First-principles data

Q: What does DFT (r2SCAN) give for Cs₂AgRhCl₆ (Fm-3m) (constrained to the Rb₂AgRhCl₆ lattice)?
A: The calculated smallest direct gap is 1.008 eV.

Q: What does HLE17 give for MgSn2I6 (C2/m)?
A: The electron effective mass is 0.59 electron masses.

Q: What does MACE-MPA-0 (machine-learned potential) give for LiAlO₂ (Aem2)?
A: The formation energy is -2.8 eV per atom.
Experiment gives LiAlO2 (P41212) a formation enthalpy of -1190 kJ/mol (298 K, Kubaschewski's thermochemical tables).

Task: estimate the hybrid DFT (HSE06) result for Rh5Co (P-3m1) (+0.5% biaxial strain in the (0001) plane).
Answer: calculated band gap 0.0 eV

Task: estimate the DFT-PBEsol result for SrRh2S6 (P-31m).
Answer: density of states within about 0.2 eV of the Fermi level 0.425 states/eV per atom

Q: What does Stillinger-Weber (force field) give for ordered Hg₀.₅Zn₀.₅Se (Cm)?
A: The volume is 25 Å³ per atom.

Q: What does PBEsol+SOC give for ordered Ga₀.₅Al₀.₅Ni (Fm-3m)?
A: The calculated band gap is 0.0 eV.

Task: estimate the PET-OMat-S (machine-learned potential) result for Fe₂Co₃Pt₂Ni (I-4m2).
Answer: shear modulus (Hill average) 85.81 GPa, Young's modulus (Hill average) 216.7 GPa, elastic constant C11 218.2 GPa, elastic constant C12 124.6 GPa, elastic constant C13 116.9 GPa and elastic constant C33 215.9 GPa

Q: What does PET-OMat-S (machine-learned potential) give for WPtGe (Pnma)?
A: The lowest optical phonon at the zone centre (negative if imaginary) is 53.98 cm⁻¹.

Q: What does DFT-PBEsol give for LiSb₃O₄Br₂ (Amm2) (remark: without LO-TO splitting)?
A: The highest zone-center phonon is 537 cm⁻¹.

Q: What does MACE-MPA-0 (machine-learned potential) give for LaCdPO (R-3m)?
A: The lowest optical phonon at the zone centre (negative if imaginary) is 66.39 cm⁻¹.

Task: estimate the hybrid DFT (HSE06) result for Cu₃AlGa₂Te₆ (Cm) (Cm configuration, 33% heteroatomic pairs).
Answer: density of states within about 0.4 eV of the Fermi level 0.196 states/eV per atom

Q: What does DFT-PBEsol give for NaCuZrTe₃ (Cmcm)?
A: The density of states within about 0.4 eV of the Fermi level is 0.193 states/eV per atom.

Q: What does DFT-PBEsol give for RuZrWN2 (R3m)?
A: The density of states within about 0.2 eV of the Fermi level is 0.459 states/eV per atom.

Q: What does DD-RSH-CAM give for SiSe₂ (I-42d) (under 6 GPa)?
A: The calculated band gap is 2.7 eV.
In experiments on SiSe2 (phase not stated) at ambient pressure, the band gap is 2.4 eV.

Task: estimate the MACE-MPA-0 (machine-learned potential) result for PdAu3Sb6 (P3m1).
Answer: formation energy -0.1 eV per atom